{"compound": "cotunnite-type PbBr2", "space_group": "Pnma, orthorhombic", "experiment": "a = 8.059, b = 4.732, c = 9.54 Å (diffraction, on the paper's own axes)", "method": "GGA-PBEsol", "a [angstrom]": 7.954, "c-axis lattice parameter [angstrom]": 9.613}
{"compound": "gamma-Ge3N4", "space_group": "Fd-3m", "experiment": "bulk modulus = 295 GPa (powder, high-pressure equation of state)", "method": "SCAN", "K_0 [GPa]": 241}
{"compound": "In1 Na1 Se2", "space_group": "R-3m, rhombohedral", "method": "AM05", "formation energy [eV per atom]": -0.79}
{"compound": "Ba2BiInSe5", "space_group": "Cmc21", "system": "on the r2SCAN+rVV10 structure", "method": "G0W0@r²SCAN", "computed direct band gap [eV]": 2.37}